## Er$_2$BiTe in R-3m, at 1.5 GPa
HSE06 results
theoretical band gap: 0.0 eV

## beta-TaNO in P21/c, +1.6% biaxial strain in the (010) plane
r2SCAN results
theoretical smallest direct gap: 2.582 eV
measured: unstrained TaNO (P21/c): smallest direct gap 2.67 eV (powder, optical)